Computed values

Task: estimate the r2SCAN result for Co-site Fe (site 1 of 2) in Co2 Li1 (P6$_{3}$/mmc) (1 in 24).
Answer: electronic density of states near the Fermi level (within about 0.4 eV) 0.643 states/eV per atom, spin polarization around the Fermi energy -62.03 %, total spin magnetic moment of the cell 41.25 μ_B and largest local magnetic moment (spin contribution) 2.866 μ_B

Task: estimate the optB86b-vdW result for hexagonal NiTe (under +0.5% of biaxial strain in the (0001) plane).
Answer: electronic density of states near the Fermi level (within about 0.4 eV) 0.616 states/eV per atom

Task: estimate the r2SCAN result for Zr2Ta5C7 (P-1).
Answer: electronic density of states near the Fermi level (within about 0.4 eV) 0.279 states/eV per atom

Q: What does LDA give for P substituting for As (site 1 of 2) in TiP-type ZrAs (P63/mmc) (25% P)?
A: The electronic density of states near the Fermi level (within about 0.4 eV) is 0.329 states/eV per atom.

Q: What does PBEsol give for a two-dimensional (2D) nanosheet of O4 Ti1 V1 (remark: doubtful)?
A: The electronic density of states near the Fermi level (within about 0.4 eV) is 0.480 states/eV per atom and the spin polarization around the Fermi energy is 94.84 %.

Q: What does PBE give for Hf6Al2CN (C2/m)?
A: The electronic density of states near the Fermi level (within about 0.4 eV) is 0.527 states/eV per atom.

Task: estimate the PBE result for a neutral Si vacancy (3-fold site) in C1 Ge1 Si2 (P6$_{3}$mc) (32-atom cell).
Answer: electronic density of states near the Fermi level (within about 0.4 eV) 0.189 states/eV per atom

Q: What does PBEsol give for Fe3 Si1 (Fm-3m)?
A: The electronic density of states near the Fermi level (within about 0.4 eV) is 0.833 states/eV per atom, the spin polarization around the Fermi energy is 14.32 % and the largest local magnetic moment (spin contribution) is 2.449 μ_B.
Measurements on it find an ordered moment of 1.35 μB (DO3 ordered, for Fe, polarized neutron diffraction).

Q: What does PBE+D3(BJ) give for S substituting for Te in C2As2Te (P-3m1) (1 in 7)?
A: The electronic density of states near the Fermi level (within about 0.4 eV) is 0.247 states/eV per atom.

Task: estimate the PBEsol result for a neutral Zr vacancy (site 1 of 3) in Zr5Al2C3 (R-3m) (30-atom cell).
Answer: electronic density of states near the Fermi level (within about 0.4 eV) 0.433 states/eV per atom

Q: What does r2SCAN give for a neutral Mg vacancy in As2 Mg1 P4 Zn2 (P-42m) (36-atom cell)?
A: The electronic density of states near the Fermi level (within about 0.4 eV) is 0.268 states/eV per atom.

Task: estimate the r2SCAN+D3(BJ)-ATM+SOC result for Sn-site Sb (site 2 of 2) in Au1 Cu1 Sn8 (C222) (12.5% Sb).
Answer: electronic density of states near the Fermi level (within about 0.4 eV) 0.400 states/eV per atom

Q: What does PBE give for Al3 In3 Ni2 (P2/m)?
A: The electronic density of states near the Fermi level (within about 0.4 eV) is 0.400 states/eV per atom.

Q: What does PBE give for C1 N1 Nb1 Ta1 (Pmm2)?
A: The electronic density of states near the Fermi level (within about 0.4 eV) is 0.520 states/eV per atom.

Q: What does r2SCAN give for Ni3C (R-3c)?
A: The electronic density of states near the Fermi level (within about 0.4 eV) is 0.553 states/eV per atom.

Q: What does PW91 give for Si-site Mg in C1 Ge2 Si1 (P3m1) (1 in 9)?
A: The electronic density of states near the Fermi level (within about 0.4 eV) is 0.175 states/eV per atom.

Q: What does PBEsol give for Ag1 B6 Lu1 Mg1 (Amm2)?
A: The electronic density of states near the Fermi level (within about 0.4 eV) is 0.264 states/eV per atom and the Mg$_{2}$LuB$_{6}$–Ag$_{2}$LuB$_{6}$ mixing energy (Cmmm endmembers as reference) is 0.233 meV/atom.

Q: What does PBEsol give for α-Co?
A: The electronic density of states near the Fermi level (within about 0.4 eV) is 0.980 states/eV per atom, the spin polarization around the Fermi energy is -54.83 % and the largest local magnetic moment (spin contribution) is 1.600 μ_B.
In the lab, it shows an ordered moment of 1.71 μB (powder, for Co).

Q: What does r2SCAN give for Pd substituting for Cu in CoCuSi4 (R-3m) (1 in 4)?
A: The electronic density of states near the Fermi level (within about 0.4 eV) is 0.240 states/eV per atom.

Q: What does PW91 give for Hg substituting for In in InBP2 (R3m) (1 in 7)?
A: The electronic density of states near the Fermi level (within about 0.4 eV) is 0.156 states/eV per atom.

Task: estimate the optB88-vdW result for a neutral O vacancy (site 3 of 3) in NbTi3O8 (Cmmm) (24-atom cell).
Answer: electronic density of states near the Fermi level (within about 0.4 eV) 0.454 states/eV per atom

Task: estimate the GFN1-xTB (tight binding) result for C7 Nb1 Si6 (R3m).
Answer: electronic density of states near the Fermi level (within about 0.4 eV) 0.233 states/eV per atom

Q: What does optB86b-vdW give for Zr-site W in N2 Ti1 Zr1 (P3m1) (1 in 9)?
A: The electronic density of states near the Fermi level (within about 0.4 eV) is 0.338 states/eV per atom.

Task: estimate the PBE+D3(BJ) result for a neutral Ag vacancy in AgSe (F-43m) (32-atom cell).
Answer: electronic density of states near the Fermi level (within about 0.4 eV) 0.861 states/eV per atom

Q: What does PBE give for a neutral vanadium vacancy in Fe1 Mn1 V2 (P4/mmm) (32-atom cell)?
A: The electronic density of states near the Fermi level (within about 0.4 eV) is 0.783 states/eV per atom, the spin polarization around the Fermi energy is 8.18 % and the largest local magnetic moment (spin contribution) is 0.243 μ_B.

Q: What does r2SCAN+rVV10 give for Ni1 Se1 Te1 (P3m1)?
A: The electronic density of states near the Fermi level (within about 0.4 eV) is 0.451 states/eV per atom.

Task: estimate the PBE result for Mo-site W in A15 Mo$_{3}$Si (Pm-3n) (8.33% W).
Answer: electronic density of states near the Fermi level (within about 0.4 eV) 0.469 states/eV per atom

Task: estimate the PBEsol result for Pt-site Li (site 2 of 3) in Ag1 Au2 Pt3 (C2) (5.56% Li).
Answer: electronic density of states near the Fermi level (within about 0.4 eV) 0.764 states/eV per atom

Task: estimate the PBE result for a substitutional Mn dopant (site 1 of 2) in R8 Ge (under +2.4% of biaxial strain in the (0001) plane, 6.25% Mn).
Answer: electronic density of states near the Fermi level (within about 0.4 eV) 0.273 states/eV per atom, spin polarization around the Fermi energy 14.91 %, total spin magnetic moment of the cell 3.189 μ_B and largest local magnetic moment (spin contribution) 3.272 μ_B

Task: estimate the PBE result for In2V2O3S3 (C2).
Answer: electronic density of states near the Fermi level (within about 0.4 eV) 0.391 states/eV per atom, spin polarization around the Fermi energy 80.83 % and largest local magnetic moment (spin contribution) 1.373 μ_B

Q: What does rev-vdW-DF2 give for a neutral H interstitial in Si4 Ta1 Ti1 (Amm2) (30-atom cell)?
A: The electronic density of states near the Fermi level (within about 0.4 eV) is 0.426 states/eV per atom.

Q: What does r2SCAN+rVV10 give for Se-site P (next to 3 Mo) in Mo1 Se4 Ta1 (P-6m2) (1 in 16) (remark: doubtful)?
A: The electronic density of states near the Fermi level (within about 0.4 eV) is 0.406 states/eV per atom.